Calculated properties

Formula & Symmetry & Case & Functional & Remark & Result & measured \\
\hline
AuBa2S6Sc & Fm-3m & - & TPSS & - & density of states N(E) averaged over approximately EF ± 0.2 eV 0.540 states/eV per atom & - \\
Co5Si3U & P4/mmm & +2.25% biaxial strain in the (001) plane & DFT (r2SCAN) & doubtful & density of states N(E) averaged over approximately EF ± 0.2 eV 0.497 states/eV per atom; degree of spin polarisation around EF -5.93 %; max. atomic spin moment ms 2.254 Bohr magnetons; ΔE vs. the undeformed cell 11.76 meV/atom; mean in-plane normal stress in the tension-positive convention 6.359 GPa & - \\
TaCo2Cu & Fm-3m & - & HSE12s & - & density of states N(E) averaged over approximately EF ± 0.2 eV 0.097 states/eV per atom & - \\
Ga4Nb3 & Immm & - & DFT (r2SCAN) & - & density of states N(E) averaged over approximately EF ± 0.2 eV 0.403 states/eV per atom & - \\
GePtSiTi & P4mm & - & r²SCAN+SOC & - & density of states N(E) averaged over approximately EF ± 0.2 eV 0.679 states/eV per atom & - \\
GaPbSiY & P4/mmm & - & DFT (LDA) & - & density of states N(E) averaged over approximately EF ± 0.2 eV 0.478 states/eV per atom & - \\
CoNiP4W2 & P-3m1 & - & DFT (PBEsol) & - & density of states N(E) averaged over approximately EF ± 0.2 eV 0.317 states/eV per atom & - \\
GaNb6Sn & Pm-3 & - & DFT (LDA) & - & density of states N(E) averaged over approximately EF ± 0.2 eV 1.544 states/eV per atom & - \\
Rh3IrAl4 & P4/mmm & -1% biaxial strain in the (110) plane & DFT (PBEsol) & - & density of states N(E) averaged over approximately EF ± 0.2 eV 0.285 states/eV per atom; ΔE vs. the undeformed cell 3.580 meV/atom; mean in-plane normal stress in the tension-positive convention -4.398 GPa & - \\
AuSb2Si4 & C2/m & - & mBEEF & - & density of states N(E) averaged over approximately EF ± 0.2 eV 0.298 states/eV per atom & - \\
LuNiGa5 & P4/mmm & +1.5% biaxial strain in the (001) plane & HSE12s & - & density of states N(E) averaged over approximately EF ± 0.2 eV 0.338 states/eV per atom; ΔE vs. the undeformed cell 4.131 meV/atom; mean in-plane normal stress in the tension-positive convention 2.612 GPa & - \\
Pt7Zr & Fm-3m & - & LAK & - & density of states N(E) averaged over approximately EF ± 0.2 eV 0.940 states/eV per atom & - \\
FePt & R-3m & - & DFT (r2SCAN) & - & density of states N(E) averaged over approximately EF ± 0.2 eV 0.797 states/eV per atom; ⟨vF⟩ 4.535 10⁵ m/s; degree of spin polarisation around EF -59.83 %; max. atomic spin moment ms 3.140 Bohr magnetons & FePt (P4/mmm): ordered moment 2.8 μB (for Fe) \\
Ca6Cd2N & Fm-3m & -1% biaxial strain in the (111) plane & DFT (r2SCAN) & - & density of states N(E) averaged over approximately EF ± 0.2 eV 0.720 states/eV per atom; ΔE vs. the undeformed cell 1.346 meV/atom; mean in-plane normal stress in the tension-positive convention -0.771 GPa & - \\
ordered Cd0.75Zn0.25 & Fm-3m & - & hybrid DFT (HSE06) & - & density of states N(E) averaged over approximately EF ± 0.2 eV 0.306 states/eV per atom; ⟨vF⟩ 17.72 10⁵ m/s & - \\
CdIrRhTi & F-43m & - & r²SCAN+SOC & - & density of states N(E) averaged over approximately EF ± 0.2 eV 0.233 states/eV per atom; ⟨vF⟩ 3.664 10⁵ m/s & - \\
AlCoNb & P63/mmc & - & DFT (PBEsol) & - & density of states N(E) averaged over approximately EF ± 0.2 eV 0.488 states/eV per atom; shear modulus (VRH average) 64.83 GPa; Young's modulus (Voigt–Reuss–Hill average) 174.8 GPa; elastic modulus C11 289.4 GPa; elastic modulus C12 205.6 GPa; elastic modulus C13 101.5 GPa & - \\
Ag2CuIn2Ni & P3m1 & - & DFT (LDA) & - & density of states N(E) averaged over approximately EF ± 0.2 eV 0.327 states/eV per atom & - \\
CrMnPt6 & P4/mmm & - & rMS-RPBEl & - & density of states N(E) averaged over approximately EF ± 0.2 eV 0.983 states/eV per atom; degree of spin polarisation around EF 40.64 %; max. atomic spin moment ms 3.965 Bohr magnetons & - \\
GdInNi4 & F-43m & on the lattice of UNi4In & DFT (PBEsol) & - & density of states N(E) averaged over approximately EF ± 0.2 eV 0.658 states/eV per atom; degree of spin polarisation around EF 2.91 %; max. atomic spin moment ms 6.775 Bohr magnetons & - \\
SnW3 & Pm-3n & - & r²SCAN+rVV10 & - & density of states N(E) averaged over approximately EF ± 0.2 eV 0.483 states/eV per atom & - \\
Cd2ClSb & R3m & on the lattice of Cd2AsCl & DFT (PBEsol) & - & density of states N(E) averaged over approximately EF ± 0.2 eV 0.202 states/eV per atom; ⟨vF⟩ 5.108 10⁵ m/s & - \\
IrNi3Si4Zr2 & P-4m2 & -0.5% biaxial strain in the (001) plane & TPSS & - & density of states N(E) averaged over approximately EF ± 0.2 eV 0.413 states/eV per atom & - \\
Ti5Mo4 & P-3m1 & +2.4% biaxial strain in the (10-10) plane & DFT (PBEsol) & - & density of states N(E) averaged over approximately EF ± 0.2 eV 1.279 states/eV per atom; ΔE vs. the undeformed cell 9.024 meV/atom; mean in-plane normal stress in the tension-positive convention 3.498 GPa & - \\